| crystal | symmetry | system | method | remark | result | lab value |
|---|---|---|---|---|---|---|
| (110)-oriented Ga2SiS surface | I-42d, no. 122 | 9.8 Å film | DFT-HSE06 | - | IP 5.55 eV | - |
| A15 Ti3Ir | - | - | PET-OMat-S (machine-learned potential) | - | cell volume per atom 15.8 Å³/atom | volume 15.64 Å³/atom (diffraction) |
| La3Y5S8 | R-3m, no. 166 | neutral H at an interstitial site (H_i), 32-atom cell | vdW-DF2 | - | density of states within about 0.4 eV of the Fermi energy 0.494 states/eV per atom | - |
| RuNi4Ag3 | P1, no. 1 | - | DFT-PBEsol | - | cell length a 2.636 Å; lattice parameter b 4.867 Å; c-axis length 8.810 Å; crystal density 10.42 g/cc; avg. NN distance rNN 2.489 Å; mean Ni–neighbor distance (12 nearest neighbors) 2.567 Å | - |
| (11-20)-oriented KClF2 surface | R-3m, no. 166 | 6.5 Å film | SCAN+rVV10 | doubtful: it includes the strain energy of another functional's geometry | surface energy 0.22 J m⁻² | - |
| RhPtAl2 | P4/mmm, no. 123 | - | MACE-MPA-0 (machine-learned potential) | - | compression modulus 201 GPa | - |
| (100)-oriented NbMo surface | P4/nmm, no. 129 | 6.8 Å film | HSEsol | doubtful: it includes the strain energy of another functional's geometry | surface energy 3.14 J m⁻² | - |
| YFeB | P4/nmm | - | mBEEF | - | density of states within about 0.2 eV of the Fermi energy 0.670 states/eV per atom; spin polarisation in the vicinity of the Fermi level -38.54 %; maximum local spin moment 1.227 μB | - |
| (010)-oriented In2MnTeO8 surface | Cmmm, no. 65 | 10.4 Å film | DFT-HSE06 | - | calculated band-gap energy 1.78 eV | - |
| Y3Ag3SnSe8 | R-3m, no. 166 | Cd-on-Ag substitution (Cd_Ag), 1 in 6 | DFT-r2SCAN | - | substitution energy -0.91 eV | - |
| CaSnTeO6 | P312 | - | DFT-HSE06 | - | E_f -1.79 eV atom⁻¹ | - |
| Sr3Ag2Zn2P4 | P-3m1 | Si substituting for P (4-fold site), 1 in 16 | DFT-r2SCAN | - | density of states within about 0.4 eV of the Fermi energy 0.086 states/eV per atom | - |
| tetragonal zircon BiVO4 | I41/amd | Al substituting for V, 1 in 6 | PET-OMAD-S (machine-learned potential) | - | substitution energy 3.31 eV | - |
| chalcopyrite silver aluminum telluride | - | Lu-on-Ag substitution (Lu_Ag), 1 in 10 | AM05 | doubtful: it includes the strain energy of another functional's geometry | substitution energy 0.88 eV | - |
| (11-20)-oriented ordered Ag3In0.5Al0.5 surface | R-3, no. 148 | 3.8 Å film | SOGGA | - | WF 4.33 eV | - |
| LaZnIn | P63mc, no. 186 | Cd-on-Zn substitution (Cd_Zn), 1 in 8 | DFT-HSE06 | - | substitution energy -0.01 eV | - |
| Sr2ZnO2I2 | C2/m, no. 12 | Al-on-Zn substitution (Al_Zn), 1 in 6 | r2SCAN+D3(BJ)-ATM | - | total spin magnetic moment of the cell 1 μB; maximum local spin moment 0.067 μB | - |
| Y2MnPt3Al4 | P-4m2, no. 115 | neutral Pt monovacancy (V_Pt) (5-fold site), 30-atom cell | DFT-r2SCAN | - | density of states within about 0.4 eV of the Fermi energy 0.570 states/eV per atom; spin polarisation in the vicinity of the Fermi level -3.08 %; total spin magnetic moment of the cell 9.916 μB; maximum local spin moment 3.764 μB | - |
| Tl2ZnSnSe4 | I-42m | (100) surface, 4.0 Å film | DFT-r2SCAN | - | IP 5.74 eV | - |
| (010)-oriented LiMgCl2Br surface | P21/m, no. 11 | 11.3 Å film | r2SCAN+D3(BJ) | - | IP 7.39 eV | - |
| FePt3 | P63/mmc | - | WC | - | density of states within about 0.4 eV of the Fermi energy 1.009 states/eV per atom; maximum local spin moment 3.222 μB | FePt3 (Pm-3m): ordered moment 3.3 μB (for Fe, neutron diffraction) |
| Rh3Pt5 | I4/mmm | - | GAM | - | density of states within about 0.4 eV of the Fermi energy 1.713 states/eV per atom | - |
| (110)-oriented Ag3Cu2 surface | P4mm, no. 99 | 8.1 Å film | MS-PBEl | doubtful | density of states within about 0.2 eV of the Fermi energy 0.338 states/eV per atom | - |
| Y2C3N6 | C2/m, no. 12 | Sn-on-Y substitution (Sn_Y), 1 in 6 | DFT (LDA) | doubtful: it includes the strain energy of another functional's geometry | substitution energy 6.87 eV | - |